{"formula": "ZrNbC2", "sg": "R-3m, No. 166", "xc": "DFT-PBEsol", "cell volume per atom [Å3/atom]": 11.8}
{"formula": "MoAsF", "sg": "R3m, No. 160", "case": "+0.75% uniaxial strain along [1-100]", "xc": "DFT (LDA)", "remark": "doubtful", "m_e* [m0]": 0.87}
{"formula": "Hf4ZrN5", "sg": "R-3m", "case": "+1% biaxial strain in the (010) plane", "xc": "DFT (r2SCAN)", "electronic DOS in a window of about ±0.2 eV centered on the Fermi energy [states/eV per atom]": 0.301}
{"formula": "cubic ZnS", "xc": "DFT-PBEsol", "computed VBM–CBM gap [eV]": 1.87, "observed": "band gap = 3.66 eV (zincblende, 300 K)"}
{"formula": "ordered V5Sn1.5Si1.5", "sg": "P-62m, No. 189", "case": "-2.4% biaxial strain in the (10-10) plane", "xc": "DFT (r2SCAN)", "remark": "doubtful", "total energy per atom referenced to zero strain [meV atom⁻¹]": 15.64}
{"formula": "CdTiCl6", "case": "2D form", "xc": "DFT-PBEsol", "E_vac − E_VBM [eV]": 7.76}
{"formula": "BeO", "sg": "F-43m, No. 216", "xc": "r2SCAN+D4", "cell volume per atom [Å3/atom]": 6.8, "observed": "BeO (P63mc): volume = 6.90 Å³/atom (diffraction)"}
{"formula": "ordered Sn0.375Si0.625", "sg": "C2/c, No. 15", "case": "on the lattice of Ge3Si5", "xc": "PW91", "remark": "doubtful: the gap is so narrow that the bands may be inverted", "m_e* [m0]": 0.22}